Computed values

We ran HSE06 on cubic sodium hexafluorotantalate (NaTaF6) (Fm-3m, no. 225) (biaxial ε_∥ = +3%, (111) plane) and found that its theoretical band gap E_g is 8.6 eV. When wurtzite boron monophosphide (P6_3mc, no. 186) (under +4.5% shear between [1-100] and [11-20]) is calculated with PBE0-1/3, the theoretical band gap E_g is 2.4 eV. Experimentally, unstrained BP (adamantine, F-43m) has a band gap of 2.0 eV (300 K). When rhombohedral AuCs3K2P2 (R-3m, no. 166) is calculated with vdW-DF2, the theoretical band gap E_g is 1.0 eV. When hexagonal SSeZr (P6_3mc, no. 186) (lattice fixed to that of SnSSe) is calculated with TASK, the theoretical band gap E_g is 1.5 eV. In experiments on unstrained SSeZr (alloy, P-3m1), the band gap is 1.32 eV (optical absorption). We ran HSE06 on GaVO4 (P2/c) and found that its theoretical band gap E_g is 2.8 eV. When orthorhombic CdCo2SnZn2 (Amm2, no. 38) (lattice fixed to that of Co2Zn2SnGe) is calculated with r²SCAN-L, the theoretical band gap E_g is 0.0 eV. We ran LDA on monoclinic BaBiO3 (C2/m) (+1.5% biaxial strain in the (001) plane) (remark: doubtful: the gap is so narrow that the bands may be crossed or inverted) and found that its theoretical band gap E_g is 0.0 eV. When rhombohedral N8SiSn5 (R-3m, no. 166) (lattice fixed to that of Sn5GeN8) is calculated with PBE0, the theoretical band gap E_g is 2.1 eV. When trigonal Hf2Se4Te2V (P3m1, no. 156) is calculated with r²SCAN+D3(BJ), the theoretical band gap E_g is 0.0 eV. When monoclinic As3SbSe6 (P2_1/m, no. 11) (uniaxially strained by -1.6% along [100]) is calculated with MN15, the theoretical band gap E_g is 2.3 eV. When orthorhombic Au3NiPt3Sn (Amm2, no. 38) is calculated with MS-PBEl, the theoretical band gap E_g is 0.0 eV. When trigonal Ga3O14SbSi2Sr3 (P321, no. 150) (lattice fixed to that of Ba3Ga3Si2SbO14) is calculated with PBEsol, the theoretical band gap E_g is 3.2 eV. When trigonal F9GaSc2 (P-3m1, no. 164) (uniaxially strained by -1.2% along [0001]) is calculated with HSE06, the theoretical band gap E_g is 9.0 eV. We ran HSE06 on rhombohedral Na2O6SeZr (R-3, no. 148) ((0001)-plane biaxial strain: +2%, cell clamped out of plane) and found that its theoretical band gap E_g is 3.4 eV. When FeCoPt (P63/mmc) (at 3 GPa) is calculated with r2SCAN, the theoretical band gap E_g is 0.0 eV. When orthorhombic CaMn2O5 (Pmmn, no. 59) (uniaxially strained by +3% along [001]) is calculated with MS2, the theoretical band gap E_g is 1.4 eV. When trigonal CGe5Si5Sn (P3m1, no. 156) is calculated with HSE06, the theoretical band gap E_g is 0.0 eV. We ran HISS+SOC on orthorhombic AlCu2Ga5La2 (Amm2, no. 38) and found that its theoretical band gap E_g is 0.0 eV. When cubic AgCl6FrKLa (F-43m, no. 216) is calculated with RS-DDH, the theoretical band gap E_g is 6.1 eV. We ran PBEsol on monoclinic Al2N4SnZn (Pm, no. 6) (biaxial ε_∥ = -1%, (001) plane) and found that its theoretical band gap E_g is 0.8 eV. We ran HSEsol on Au5Cu3 (P4/mmm) and found that its theoretical band gap E_g is 0.0 eV. We ran PBEsol on monoclinic CaCs2Pb2Te4 (C2/m, no. 12) and found that its theoretical band gap E_g is 0.8 eV. We ran r2SCAN on BaSr2Ti3O9 (P-3m1) (+2.4% biaxial strain in the (0001) plane, other dimensions held) and found that its theoretical band gap E_g is 2.0 eV. When tetragonal AsBa3Br2Cl (P4/mmm, no. 123) (lattice fixed to that of Sr3AsClBr2) is calculated with HSE06, the theoretical band gap E_g is 1.1 eV. We ran HSE06 on hexagonal Ca6Si5SnSr6 (P-6, no. 174) (biaxial ε_∥ = +1.5%, (0001) plane) and found that its theoretical band gap E_g is 0.3 eV. When tetragonal Fe3RuTa4 (P4/mmm, no. 123) is calculated with HSE06, the theoretical band gap E_g is 0.0 eV. When orthorhombic CoNi4PdPt2Si4 (Amm2, no. 38) ((001)-plane biaxial strain: +1%, cell clamped out of plane) is calculated with optB86b-vdW, the theoretical band gap E_g is 0.0 eV. We ran PBEsol on rhombohedral As3Ga6InSb4 (R3m, no. 160) ((0001)-plane biaxial strain: -3%, cell clamped out of plane) and found that its theoretical band gap E_g is 0.0 eV. When orthorhombic CdHgTe4Zn2 (Aem2, no. 39) (Cm ordered phase, 62% dissimilar pairs) is calculated with HSE06, the theoretical band gap E_g is 1.3 eV. We ran HSE06 on CaAgAuGeS4 (C2) and found that its theoretical band gap E_g is 1.3 eV. When As2Se3 (C2/m) (+2% uniaxial strain along [010], other dimensions held) is calculated with PBE0, the theoretical band gap E_g is 1.6 eV. In the lab, unstrained As2Se3 (amorphous) shows an optical gap of 1.76 eV (Tauc plot). When CaCuO2 (P21/m) (at 6 GPa) is calculated with LDA, the theoretical band gap E_g is 0.0 eV. As measured, CaCuO2 (P4/mmm) at ambient pressure has a band gap of 1.5 eV.